DFT results

Mn2MgS4 (I4_1/amd) by r2SCAN meta-GGA => average volume per atom 19.6 Å³/atom
ZrTi5 (Cmmm) by r2SCAN meta-GGA => average volume per atom 18.4 Å³/atom
MoNbTi2 (Cmcm) by r2SCAN meta-GGA => average volume per atom 16.7 Å³/atom
CdPbSrCl6 (P4_2nm) by r2SCAN+rVV10 => average volume per atom 30.1 Å³/atom
Sc2VInN (P4/mmm) by r2SCAN meta-GGA => average volume per atom 16.4 Å³/atom
AcPbTlBr6 (P4_2nm) by r2SCAN+rVV10 => average volume per atom 41.0 Å³/atom
KSbH2Br8 (P-1) by r2SCAN+rVV10 => average volume per atom 30.0 Å³/atom
CuGdRbSe3 (Cmcm) by r2SCAN+rVV10 => average volume per atom 27.4 Å³/atom
BiBa6Se2Br3 (C2/m) by r2SCAN+rVV10 => average volume per atom 37.6 Å³/atom
Al5IrPa (P4/mmm) by r2SCAN meta-GGA => average volume per atom 18.3 Å³/atom
PuSr2NaO6 (P2_1/c) by r2SCAN meta-GGA => average volume per atom 14.7 Å³/atom
Ba2Mg5In5 (Pmmm) by r2SCAN meta-GGA => average volume per atom 28.6 Å³/atom
Ni3Y2 (Cmce) by r2SCAN meta-GGA => average volume per atom 17.3 Å³/atom
GaRbBr3 (P2_1/c) by r2SCAN+rVV10 => average volume per atom 34.8 Å³/atom
KYbBr3 (Cm) by r2SCAN+rVV10 => average volume per atom 35.9 Å³/atom
SnPd9Mn2 (P4/mmm) by r2SCAN meta-GGA => average volume per atom 15.2 Å³/atom
SrCuPS4 (I-4) by r2SCAN+rVV10 => average volume per atom 24.0 Å³/atom
HfIn2MnO6 (R3) by r2SCAN+U => average volume per atom 12.5 Å³/atom
VAmSiO5 (P-1) by r2SCAN+U => average volume per atom 11.9 Å³/atom
AlAu5Ag (P4/mmm) by r2SCAN meta-GGA => average volume per atom 17.9 Å³/atom
Fe2YSiC (Cmcm) by r2SCAN meta-GGA => average volume per atom 13.6 Å³/atom
Sn2CeNa3S6 (C2/m) by r2SCAN meta-GGA => average volume per atom 23.2 Å³/atom
TiNpBaO6 (P-31c) by r2SCAN meta-GGA => average volume per atom 16.1 Å³/atom
Pt2AuB2 (I4/mmm) by r2SCAN meta-GGA => average volume per atom 12.8 Å³/atom
Ga2BeS4 (I-42m) by r2SCAN meta-GGA => average volume per atom 19.3 Å³/atom
MnAg2LiCl6 (P1) by r2SCAN+U => average volume per atom 23.3 Å³/atom
Ti2ZrSi (Cmcm) by r2SCAN meta-GGA => average volume per atom 17.8 Å³/atom
Fe3MnTa2 (P6_3/mmc) by r2SCAN meta-GGA => average volume per atom 13.5 Å³/atom
Au5Mg (C2/m) by r2SCAN meta-GGA => average volume per atom 17.4 Å³/atom
ZnAuSr6 (I4/mmm) by r2SCAN meta-GGA => average volume per atom 41.0 Å³/atom
HfZn6Ba6S14 (I4/mcm) by r2SCAN meta-GGA => average volume per atom 24.5 Å³/atom
C7H8ClN3O4 (Cc) by r2SCAN+rVV10 => average volume per atom 9.9 Å³/atom [experimental value: volume = 10.35 Å³/atom (100 K, diffraction)]